HSE06@PBE run on willemite-II Si3N4 (space group I-43d), -2% uniaxial strain along [111] finished: calculated minimum vertical band gap = 5.565 eV; vs measured: unstrained Si3N4 (Fd-3m): band gap = 5.05 eV
HSE06@PBE run on thortveitite-type Y2Si2O7, +1% uniaxial strain along [001] finished: calculated minimum vertical band gap = 6.674 eV